{"formula": "scandium sodium fluoride ScNaF4", "sg": "#166", "case": "uniaxial [0001] strain of +2.4%", "xc": "PET-MAD-S 1.6 (machine-learned potential)", "atomic volume [A^3/atom]": 12.2, "experiment": "unstrained ScNaF4 (P31): volume 12.50 Å³/atom (293 K, diffraction)"}
{"formula": "lithium silver germanide LiAg2Ge", "sg": "#225", "xc": "PET-MAD-S 1.6 (machine-learned potential)", "remark": "without LO-TO splitting", "highest optical phonon frequency at Γ [cm^-1]": 308}
{"formula": "ordered Ge0.25Si0.75O2", "sg": "#12", "case": "under biaxial strain of -0.8% in the (001) plane", "xc": "rigid-ion Morse (force field)", "remark": "without LO-TO splitting", "highest optical phonon frequency at Γ [cm^-1]": 1033}
{"formula": "Fe2W Laves phase", "xc": "revPBE", "remark": "doubtful", "DOS near E_F (about ±0.4 eV) [states/eV per atom]": 1.045, "spin polarisation of the electronic states near the Fermi level [%]": 11.08, "largest atomic spin magnetic moment [μ_B]": 1.553}